formula  symmetry  case  method  result  expt.
tetragonal yttrium tantalate (YTaO4)  P-4m2, #115  at 2.5 gigapascals  HSE06@PBE  calculated E_g^dir 4.784 eV  YTaO4 (C2/c) at ambient pressure: optical gap 5.0 eV (single crystal, absorption edge from Tauc plots of polarized transmittance)
tetragonal Ba5As2OSe  P4/mmm, #123  -  DFT (LDA)  calculated E_g^dir 0.536 eV  -
rutile-type silica  -  -  B3PW91  calculated E_g^dir 7.534 eV  optical gap 8.75 eV (single crystal, 290 K, optical absorption threshold)
monoclinic Cu2HgSnSSe3  Cm, #8  under uniaxial strain of -0.5% in the [001] direction  DFT-HSE06  calculated E_g^dir 0.457 eV  -
15R-zinc sulfide  -  -  DFT-HSE06  calculated E_g^dir 3.452 eV  ZnS (cubic, F-43m): band gap 3.68 eV (298 K)
trigonal ZrPt2SSe5  P3m1, #156  -  DFT-HSE06  calculated E_g^dir 1.331 eV  -
rhombohedral Cd3BeTe4  R3m, #160  -  DFT-HSE06  calculated E_g^dir 1.842 eV  -
trigonal ordered Ba0.5Sr0.5AgP  P-3m1, #164  -  B3PW91  calculated E_g^dir 1.347 eV  -
tetragonal Sr5Bi2OS  P4/mmm, #123  -  DFT-HSE06  calculated E_g^dir 1.453 eV; shear modulus (VRH average) 28.51 GPa; E_VRH 69.65 GPa; C11 83.59 GPa; C12 18.52 GPa; C13 21.94 GPa  -
monoclinic Pd2TeSeO6  Cm, #8  under uniaxial strain of +2% in the [010] direction  mBEEF  calculated E_g^dir 1.454 eV  -
monoclinic NaLa2TaO6  P21/c, #14  (001)-plane biaxial strain: -1.5%  DFT-HSE06  calculated E_g^dir 5.903 eV; strain energy 4.345 meV per atom; mean in-plane stress σ_∥ (positive = tensile) -3.069 GPa  -
monoclinic Lu2ScAlO6  C2/m, #12  under uniaxial strain of +3% in the [010] direction  DFT-HSE06  calculated E_g^dir 5.494 eV; harmonic average of the effective mass of holes over crystal directions 1.279 m_e  -
PbFCl-type bismuth oxybromide  -  -  LAK  calculated E_g^dir 3.221 eV  smallest direct gap 3.0 eV (293 K, optical absorption)
cubic neon (Ne)  Im-3m, #229  -  GW (G0W0@PBEsol)  calculated E_g^dir 19.61 eV  Ne (solid, Fm-3m): band gap 21.69 eV (0 K)
AlInB8P6Sb4  Pm  +1% uniaxial strain along [010]  M06-SX  calculated E_g^dir 1.019 eV  -
monoclinic C38H22  P21/c, #14  at 2 gigapascals  GW (G0W0@r2SCAN)  calculated E_g^dir 2.481 eV  -
SeO2  Pmc21  -1% biaxial strain in the (010) plane  r2SCAN+D3(BJ)  calculated E_g^dir 4.369 eV  -
thortveitite-type magnesium pyroarsenate  C2/m, #12  -  DD-r2SCANH  calculated E_g^dir 7.205 eV; median ħω of optical transitions 14.62 eV  -
C10H6Te2  P-1  -  r2SCAN+D3(BJ)  calculated E_g^dir 2.203 eV  -
orthorhombic GaAl5As6  Pmm2, #25  at 1 gigapascals  DFT-PBEsol  calculated E_g^dir 1.293 eV  -
cubic MgNbOsAl  F-43m, #216  -  DFT-HSE06  calculated E_g^dir 1.581 eV  -
monoclinic ordered Al0.25In0.5Ga0.25P0.75Sb0.25  Pm, #6  (001)-plane biaxial strain: +1.6%  WC  calculated E_g^dir 0.400 eV  -
In3Al2PSb4  C2  -  GW (G0W0@r2SCAN)  calculated E_g^dir 1.253 eV  -
triclinic BaSc2Te4O12  P-1, #2  -  DFT-HSE06  calculated E_g^dir 4.909 eV; median ħω of optical transitions 8.846 eV  -
rhombohedral ordered AlAs0.75Sb0.25  R3m, #160  +2% strain along the [0001] axis, no transverse cell relaxation  DFT-PBEsol  calculated E_g^dir 0.520 eV  -
orthorhombic Bi3NbO7  C2221, #20  (010)-plane biaxial strain: +1.6%  GW (G0W0@r2SCAN)  calculated E_g^dir 3.046 eV  -
orthorhombic Ag2BiScSe4  Amm2, #38  -  DFT-HSE06  calculated E_g^dir 1.502 eV; median ħω of optical transitions 4.200 eV  -
rhombohedral ordered Mg0.5Hg0.5Se  R3m, #160  -  LC-ωPBE  calculated E_g^dir 5.505 eV  -
LiAgPb2S3  Cm  -  rVV10  calculated E_g^dir 0.982 eV  -
orthorhombic Mg2NiO4  Imma, #74  -  DFT-HSE06  calculated E_g^dir 2.152 eV  -
2H-YCuO2  P63/mmc  -3% biaxial strain in the (0001) plane  vdW-DF-cx  calculated E_g^dir 2.755 eV  -
monoclinic C20H8N2S4  P21/c, #14  at 1 gigapascals  DD-RSH-CAM  calculated E_g^dir 3.459 eV  -